{"compound": "Hf2ZrN", "space_group": "Cmmm", "method": "r2SCAN", "a-axis lattice constant [Å]": 4.860, "lattice constant b [Å]": 9.080, "c lattice constant [Å]": 3.199, "density ρ [g/cm^3]": 10.87, "mean nearest-neighbor separation [Å]": 2.236, "shortest center-to-vertex distance in the N coordination polyhedron [Å]": 2.171}
{"compound": "CaCdZn2S4", "space_group": "Amm2", "system": "-0.75% uniaxial strain along [100]", "method": "r2SCAN", "a-axis lattice constant [Å]": 3.973, "lattice constant b [Å]": 7.973, "c lattice constant [Å]": 11.85, "density ρ [g/cm^3]": 3.642, "mean nearest-neighbor separation [Å]": 2.414, "shortest center-to-vertex distance in the Zn coordination polyhedron [Å]": 2.331}
{"compound": "ilmenite LN", "system": "+1% biaxial strain in the (0001) plane", "method": "r2SCAN", "a-axis lattice constant [Å]": 5.261, "c lattice constant [Å]": 14.18, "density ρ [g/cm^3]": 4.333, "mean nearest-neighbor separation [Å]": 1.945, "shortest center-to-vertex distance in the Li coordination polyhedron [Å]": 2.170, "longest Li bond length in the first coordination shell [Å]": 2.263, "experimental value": "unstrained LiNbO3 (R-3): a = 5.212, c = 14.356 Å (powder, Powder X-ray Rietveld refinement); unstrained LiNbO3 (R3c): density = 4.64 g/cm³ (298 K)"}
{"compound": "cubic boron antimonide", "method": "r2SCAN", "a-axis lattice constant [Å]": 5.257, "density ρ [g/cm^3]": 6.062, "mean nearest-neighbor separation [Å]": 2.276, "mean interatomic distance between antimony and its 4 nearest neighbouring atoms [Å]": 2.276}
{"compound": "zinc-blende BeSe", "space_group": "F-43m", "method": "r2SCAN", "a-axis lattice constant [Å]": 5.167, "density ρ [g/cm^3]": 4.236, "mean nearest-neighbor separation [Å]": 2.237, "shortest center-to-vertex distance in the Be coordination polyhedron [Å]": 2.237, "longest Be bond length in the first coordination shell [Å]": 2.237, "experimental value": "a = 5.14 Å (cF8), density = 4.315 g/cm³ (sphalerite)"}
{"compound": "ordered Si0.5Sn0.5", "space_group": "P-6m2", "method": "r2SCAN", "a-axis lattice constant [Å]": 4.232, "c lattice constant [Å]": 6.993, "density ρ [g/cm^3]": 4.494, "mean nearest-neighbor separation [Å]": 2.485, "shortest center-to-vertex distance in the Si coordination polyhedron [Å]": 2.369, "longest Si bond length in the first coordination shell [Å]": 2.602}
{"compound": "Hf2SnS2Se4", "space_group": "P3m1", "method": "r2SCAN+D3(BJ)", "a-axis lattice constant [Å]": 3.729, "c lattice constant [Å]": 18.35, "density ρ [g/cm^3]": 6.430, "mean nearest-neighbor separation [Å]": 2.626, "shortest center-to-vertex distance in the Sn coordination polyhedron [Å]": 2.594, "longest Sn bond length in the first coordination shell [Å]": 2.681}
{"compound": "Fe3Zn", "space_group": "Cmmm", "method": "PBEsol", "remark": "doubtful", "a-axis lattice constant [Å]": 3.479, "lattice constant b [Å]": 3.481, "c lattice constant [Å]": 7.253, "density ρ [g/cm^3]": 8.805, "mean nearest-neighbor separation [Å]": 2.440, "mean interatomic distance between zinc and its 12 nearest neighbouring atoms [Å]": 2.550}
{"compound": "Sr2CN2F2", "space_group": "P-3m1", "system": "-0.5% uniaxial strain along [1-100]", "method": "HSE06", "a-axis lattice constant [Å]": 4.030, "c lattice constant [Å]": 8.372, "density ρ [g/cm^3]": 3.560, "mean nearest-neighbor separation [Å]": 1.951, "shortest center-to-vertex distance in the Sr coordination polyhedron [Å]": 2.494, "longest Sr bond length in the first coordination shell [Å]": 2.647}
{"compound": "Sb2S2Se", "space_group": "R-3m", "method": "HSE06+D3", "a-axis lattice constant [Å]": 3.907, "c lattice constant [Å]": 28.76, "density ρ [g/cm^3]": 5.066, "mean nearest-neighbor separation [Å]": 2.711, "shortest center-to-vertex distance in the Se coordination polyhedron [Å]": 2.956, "longest Se bond length in the first coordination shell [Å]": 2.956}
{"compound": "ScGa2AlN4", "space_group": "P-4m2", "system": "-1% biaxial strain in the (110) plane", "method": "r2SCAN", "a-axis lattice constant [Å]": 3.233, "c lattice constant [Å]": 9.034, "density ρ [g/cm^3]": 4.703, "mean nearest-neighbor separation [Å]": 1.953, "shortest center-to-vertex distance in the N coordination polyhedron [Å]": 1.901, "longest N bond length in the first coordination shell [Å]": 2.066}
{"compound": "Mg2Zn3CdSe4Te2", "space_group": "P1", "method": "r2SCAN", "a-axis lattice constant [Å]": 7.320, "lattice constant b [Å]": 7.322, "c lattice constant [Å]": 7.345, "density ρ [g/cm^3]": 4.778, "mean nearest-neighbor separation [Å]": 2.526}
{"compound": "ordered In0.75Ga0.25Se", "space_group": "R3m", "system": "+1.5% biaxial strain in the (0001) plane", "method": "r2SCAN+D3(BJ)", "a-axis lattice constant [Å]": 4.011, "c lattice constant [Å]": 49.60, "density ρ [g/cm^3]": 5.263, "mean nearest-neighbor separation [Å]": 2.612, "shortest center-to-vertex distance in the Ga coordination polyhedron [Å]": 2.541, "longest Ga bond length in the first coordination shell [Å]": 2.618}
{"compound": "HfZr2SiC4", "space_group": "P3m1", "system": "+1.5% biaxial strain in the (11-20) plane", "method": "r2SCAN", "a-axis lattice constant [Å]": 3.489, "c lattice constant [Å]": 11.61, "density ρ [g/cm^3]": 6.015, "mean nearest-neighbor separation [Å]": 2.080, "shortest center-to-vertex distance in the Si coordination polyhedron [Å]": 1.907, "longest Si bond length in the first coordination shell [Å]": 2.128}
{"compound": "Ge5SSe2Te2", "space_group": "R3m", "method": "PBEsol", "a-axis lattice constant [Å]": 3.992, "c lattice constant [Å]": 49.94, "density ρ [g/cm^3]": 5.842, "mean nearest-neighbor separation [Å]": 2.714}
{"compound": "SnO (stannous oxide)", "space_group": "Pca21", "method": "r2SCAN+rVV10", "a-axis lattice constant [Å]": 5.342, "lattice constant b [Å]": 5.618, "c lattice constant [Å]": 5.069, "density ρ [g/cm^3]": 5.883, "mean nearest-neighbor separation [Å]": 2.102, "experimental value": "SnO (tetragonal, PbO (red) type, P4/nmm): density = 6.25 g/cm³"}
{"compound": "Mg3Rh2Ni", "space_group": "Cmmm", "method": "r2SCAN", "a-axis lattice constant [Å]": 4.303, "lattice constant b [Å]": 12.92, "c lattice constant [Å]": 3.111, "density ρ [g/cm^3]": 6.479, "mean nearest-neighbor separation [Å]": 2.638}
{"compound": "Rb4AlGa3Si2Ge2", "space_group": "Imm2", "method": "r2SCAN", "a-axis lattice constant [Å]": 4.230, "lattice constant b [Å]": 23.15, "c lattice constant [Å]": 7.319, "density ρ [g/cm^3]": 3.611, "mean nearest-neighbor separation [Å]": 2.880, "shortest center-to-vertex distance in the Rb coordination polyhedron [Å]": 3.765}
{"compound": "AuCuGa2O4", "space_group": "P-6m2", "method": "HSE06", "a-axis lattice constant [Å]": 2.998, "c lattice constant [Å]": 11.84, "density ρ [g/cm^3]": 8.361, "mean nearest-neighbor separation [Å]": 1.951, "shortest center-to-vertex distance in the O coordination polyhedron [Å]": 1.853, "longest O bond length in the first coordination shell [Å]": 2.080}
{"compound": "ordered In0.2Al0.8P", "space_group": "R3m", "system": "at 1.5 GPa", "method": "HSE06", "a-axis lattice constant [Å]": 3.907, "c lattice constant [Å]": 47.95, "density ρ [g/cm^3]": 2.968, "mean nearest-neighbor separation [Å]": 2.368, "shortest center-to-vertex distance in the P coordination polyhedron [Å]": 2.341, "longest P bond length in the first coordination shell [Å]": 2.532}
{"compound": "ZnIn2GeN4", "space_group": "I-42m", "method": "r2SCAN", "a-axis lattice constant [Å]": 4.774, "c lattice constant [Å]": 9.396, "density ρ [g/cm^3]": 6.571, "mean nearest-neighbor separation [Å]": 1.970}
{"compound": "V2CuS4", "space_group": "Imm2", "method": "r2SCAN", "a-axis lattice constant [Å]": 3.203, "lattice constant b [Å]": 14.30, "c lattice constant [Å]": 5.557, "density ρ [g/cm^3]": 3.832, "mean nearest-neighbor separation [Å]": 2.250, "shortest center-to-vertex distance in the S coordination polyhedron [Å]": 2.128, "experimental value": "V2CuS4 (spinel, Fd-3m): density = 4.12 g/cm³ (X-ray density)"}
{"compound": "BaMgGa3", "space_group": "F222", "method": "r2SCAN", "a-axis lattice constant [Å]": 6.413, "lattice constant b [Å]": 6.415, "c lattice constant [Å]": 11.51, "density ρ [g/cm^3]": 5.204, "mean nearest-neighbor separation [Å]": 2.848, "mean interatomic distance between magnesium and its 4 nearest neighbouring atoms [Å]": 2.752}
{"compound": "Ba2AuIn3", "space_group": "Cm", "system": "at 8 GPa", "method": "r2SCAN", "a-axis lattice constant [Å]": 11.19, "lattice constant b [Å]": 4.925, "density ρ [g/cm^3]": 8.518, "mean nearest-neighbor separation [Å]": 2.955, "shortest center-to-vertex distance in the Au coordination polyhedron [Å]": 2.728, "longest Au bond length in the first coordination shell [Å]": 3.706}